Simulation summary

As1 Fe2 (001) (space group P4/nmm, No. 129), 17.3 Å film; r²SCAN; average DOS within approximately ±0.2 eV of the Fermi level 0.738 states/eV per atom; spin polarisation in the vicinity of the Fermi level -21.50 %; maximum site-projected spin moment 2.725 μB
Mo1 S6 W2 (space group Cm, No. 8), sheet, 2 layers; HSE06@PBE (remark: doubtful); E_vac − E_CBM 3.61 eV
Ga1 Te2 Tl1 (101) (space group I4/mcm, No. 140), 7.9 Å film; CHGNet 0.3.0 (machine-learned potential); specific surface energy 0.09 J m-2
ordered Sc0.5In0.5N, (110) film, about 9 Å thick ({100} on the underlying cubic axes), with Y for the outermost Sc; GGA-PBEsol; mean NN distance 2.252 Å; separation of the outermost nuclei along the surface normal 7.094 Å; nearest-neighbour distance from a substitution site to the rest of the slab 2.283 Å
La3Mg, (111) film, about 12 Å thick, with Ag for the outermost La; GGA-PBEsol; workfunction 3.54 eV
zinc-blende Si0.5Ge0.5 (110), 9.9 Å film, hydrogen-capped; WC; theoretical lowest direct bandgap 1.015 eV
ordered Sb2Se1.5S1.5, sheet; GGA-PBE (remark: doubtful); ionization energy 5.35 eV
Au1 Br2 I1 Rb1 (space group P-1, No. 2), neutral Au_I, 30-atom cell, from the pure elements; GGA-PBEsol; energy of formation 1.74 eV
α-SnSe (space group Pnma, No. 62), sheet, 1 layer; rVV10; ionization energy 4.53 eV [expt.: SnSe (orthorhombic (GeS-type, Pnma)): ionisation energy 4.92 eV ((100) face, XPS secondary cut-off)]
Mn1 S2 (001) (space group Pa-3, No. 205), 5.4 Å film; r²SCAN (remark: doubtful); average DOS within approximately ±0.2 eV of the Fermi level 0.123 states/eV per atom; spin polarisation in the vicinity of the Fermi level -71.80 %
Ti (space group Fm-3m), (111) surface, 14.2 Å film; GGA-PBEsol (remark: doubtful: it includes the strain energy of another functional's geometry); specific surface energy 1.99 J m-2 [expt.: Ti (phase not stated): mean surface energy 1.7 J/m² (high temperature, printed temperature unit doubtful)]
Hf2ZrTiWN5 (space group Imm2); DFT-LDA; average DOS within approximately ±0.4 eV of the Fermi level 0.383 states/eV per atom